MACE-MPA-0 (machine-learned potential) gives BaPt3Ni2 in P6/mmm a mean atomic volume of 18.0 Å³ per atom.

BEEF-vdW gives MgAu2Sn in P4/mmm a mean atomic volume of 20.7 Å³ per atom.

PBEsol predicts that Ni3In2Bi in P-6m2 has a mean atomic volume of 17.5 Å³ per atom.

PET-OMat-S (machine-learned potential) gives HfZrCN in Pmm2 a mean atomic volume of 12.4 Å³ per atom.

PBEsol gives KTaAs2 in I-42d a mean atomic volume of 33.3 Å³ per atom.

MEAM (force field) gives V2Ni in Fmmm (remark: doubtful: it relaxed to a cell whose proportions differ from the given one's by over 8%) a mean atomic volume of 12.8 Å³ per atom.

Measurements on unstrained La4Se3O4 (Amm2) find a volume of 21.02 Å³/atom (298 K, diffraction). PET-MAD-S 1.6 (machine-learned potential) gives La4Se3O4 in Amm2 ((010) biaxial strain, ε = -2.4%) a mean atomic volume of 20.3 Å³ per atom.

r²SCAN gives Ba2LuPO6 in Fm-3m a mean atomic volume of 12.6 Å³ per atom.

HSEsol predicts that AuCuZn in P3m1 has a mean atomic volume of 14.1 Å³ per atom.

LDA gives In2Ga2AsP2Sb in P2 (-2% biaxial strain in the (100) plane) a mean atomic volume of 24.4 Å³ per atom.

LDA predicts that ordered BaHf0.5Ti0.5RhAs2 in C222 has a mean atomic volume of 21.6 Å³ per atom.

In the lab, unstrained Lu2C3N6 (R32) shows a volume of 15.16 Å³/atom (293 K, diffraction). PET-MAD-S 1.6 (machine-learned potential) predicts that Lu2C3N6 in R32 ((10-10) biaxial strain, ε = +0.75%) has a mean atomic volume of 15.3 Å³ per atom.